{"compound": "IrBaSbO6", "space_group": "P312, trigonal", "method": "HISS", "computed band gap [eV]": 2.40}
{"compound": "InSbSe3", "space_group": "Pnma, orthorhombic", "method": "DFT (LDA)", "computed band gap [eV]": 0.83, "measured": "band gap = 0.92 eV (optical measurement)"}
{"compound": "GaHf3O", "space_group": "Cmcm, orthorhombic", "method": "HSEsol+SOC", "computed band gap [eV]": 0.00}
{"compound": "In2Ag6Au", "space_group": "C2/m, monoclinic", "method": "r2SCAN+SOC", "computed band gap [eV]": 0.00}
{"compound": "In3Se2S2", "space_group": "C2/m, monoclinic", "system": "(001) slab, 6.6 Å film", "method": "DFT-r2SCAN", "computed band gap [eV]": 0.00}
{"compound": "Hg3S2Se", "space_group": "Cmc21, orthorhombic", "method": "DFT-HSE06", "computed band gap [eV]": 0.27}
{"compound": "Al3IrHf3Si2", "space_group": "P-62m, hexagonal", "system": "(10-10) slab, 22.7 Å film", "method": "DFT-HSE06", "computed band gap [eV]": 0.00}
{"compound": "NiCo3Rh2", "space_group": "P3m1, trigonal", "method": "DFT-HSE06", "computed band gap [eV]": 0.00}